DFT results

Task: estimate the r2SCAN+rVV10 result for HgCl (space group I4/mmm).
Answer: volume 27.0 Å³ per atom
Experiment gives it a volume of 27.35 Å³/atom (diffraction).